| compound | symmetry | system | theory | remark | result | lab value |
|---|---|---|---|---|---|---|
| rock-salt RbF | Fm-3m, #225 | -1% uniaxial deformation along [001] | DFT-r2SCAN | - | electron effective mass m* 0.47 mₑ | - |
| Ag<sub>2</sub>CoSiTe<sub>4</sub> | I-42m, #121 | - | DFT-r2SCAN | - | crystallographic density D<sub>x</sub> 5.772 g/cm³; mean nearest-neighbour (NN) spacing 2.616 angstrom; unit-cell parameter a 6.034 angstrom; c-axis lattice parameter 12.85 angstrom; Co-site bond length averaged over the 4 nearest neighbours 2.616 angstrom | - |
| Sr<sub>4</sub>MgTe<sub>5</sub> | I4/mmm, #139 | - | DFT-r2SCAN | - | electron effective mass m* 0.38 mₑ | - |
| spinel Ni<sub>3</sub>Se<sub>4</sub> | - | - | DFT (LDA) | - | calculated E<sub>g</sub> 0.0 eV | Ni3Se4 (C2/m): band gap = 0 eV (metallic, no gap) |
| Hf2Sn3S4Se6 | P3m1 | - | r2SCAN+rVV10 | - | electron effective mass m* 0.51 mₑ | - |
| AgCa<sub>2</sub>GaS<sub>4</sub> | Pmn2<sub>1</sub>, #31 | - | PET-MAD-S 1.6 (machine-learned potential) | - | Voigt–Reuss–Hill shear modulus 5.67 GPa; VRH-averaged elastic modulus E 16.04 GPa; Hill-averaged Poisson ratio 0.413; longitudinal wave velocity of the polycrystalline aggregate 3.510 km/s; S-wave velocity of the polycrystalline material 1.350 km/s; elastic-constant Debye temperature T<sub>D</sub> 154.4 K | - |
| Sn<sub>3</sub>HfS<sub>3</sub>Se<sub>5</sub> | P3m1, #156 | -1% biaxial strain parallel to (0001) | r2SCAN+rVV10 | - | out-of-plane strain normal to (0001) 0.722 % | - |
| TiS<sub>2</sub> | Pa-3, #205 | - | r2SCAN+D3(BJ) | - | DOS within ~0.4 eV of E<sub>F</sub> 0.488 states/eV per atom; Voigt–Reuss–Hill shear modulus 45.88 GPa; VRH-averaged elastic modulus E 121.5 GPa; relative energy E<sub>rel</sub> (reference: C2/m structure) 108.1 meV per atom; Hill-averaged Poisson ratio 0.324; longitudinal wave velocity of the polycrystalline aggregate 7.100 km/s | - |
| PbZn<sub>3</sub>S<sub>2</sub>Se<sub>2</sub> | Pmm2, #25 | - | DFT-HSE06 | - | volume per atom 25 Å³ per atom | - |
| Cu<sub>2</sub>ZrTe<sub>3</sub> | P2<sub>1</sub>/m, #11 | - | HSE06+D3(BJ) | doubtful: it includes the strain energy of another functional's geometry | formation energy from the elements -0.6 eV/atom | - |
| HgPbZn<sub>8</sub>Se<sub>6</sub>Te<sub>4</sub> | C2, #5 | - | DFT-r2SCAN | - | volume per atom 27 Å³ per atom | - |
| ordered In<sub>0.6</sub>Al<sub>0.4</sub>As<sub>0.4</sub>Sb<sub>0.6</sub> | Cm, #8 | - | DFT-HSE06 | - | calculated E<sub>g</sub> 0.8 eV | - |